Calculated properties

According to B3PW91, ordered Ge₀.₈₇₅Si₀.₁₂₅ [P3m1] has a calculated minimum vertical band gap of 0.965 eV. According to PBE, NaBiO₂ [C2/m] has a calculated minimum vertical band gap of 1.636 eV. At the B3LYP level, MgGeO₃ [P4mm] shows a calculated minimum vertical band gap of 4.409 eV. Measurements on MgGeO3 (Pbca) find an optical gap of 5.68 eV (polycrystal, 295 K, diffuse reflectance). According to GW (G0W0 from PBE), WO3 [Pm-3m] (+3% uniaxial strain along [111]) has a calculated minimum vertical band gap of 1.872 eV. In the lab, unstrained WO3 (P21/c) shows a smallest direct gap of 3.5 eV (direct optical gap, photoelectrochemical). According to HSE06@PBE, Te3MoO12 [R-3] (+0.5% biaxial strain in the (0001) plane) has a calculated minimum vertical band gap of 3.164 eV. According to PW91, an atomically thin sheet of ordered Hf₀.₅Zr₀.₅S₂ has a calculated minimum vertical band gap of 1.206 eV. At the HSE06 level, In5AlSb6 [P3m1] shows a calculated minimum vertical band gap of 0.621 eV. At the HSE06@PBE level, CdBi₄Te₇ [P3̄m1] shows a calculated minimum vertical band gap of 0.638 eV. At the r2SCAN level, ordered Cd₀.₇₅Hg₀.₂₅S [P3m1] (under uniaxial strain of -1% in the [112̄0] direction) shows a calculated minimum vertical band gap of 0.912 eV. According to WC, spinel ZnIn₂O₄ [Fd3̄m] (+2.4% [001] uniaxial strain, lateral dimensions fixed) has a calculated minimum vertical band gap of 1.092 eV. At the PBEsol+U level, a sheet of CdSn3O4 shows a calculated minimum vertical band gap of 1.480 eV. At the HSE06 level, an atomically thin sheet of Sb₂Se₃ (+2% in-plane biaxial strain) shows a calculated minimum vertical band gap of 1.275 eV. According to PBE0@PBE, an atomically thin sheet of ordered BiGaSe₀.₅TeS₁.₅ has a calculated minimum vertical band gap of 1.470 eV. According to GFN1-xTB (tight binding), HfTi3O8 [C222] (+1.5% biaxial strain in the (010) plane) has a calculated minimum vertical band gap of 1.612 eV. According to mBJ, rosiaite (PbSb₂O₆) ((112̄0)-plane biaxial strain: +1.5%, cell clamped out of plane) has a calculated minimum vertical band gap of 3.535 eV. According to PBE+D3(BJ), In₂NCl [R3m] has a calculated minimum vertical band gap of 0.673 eV.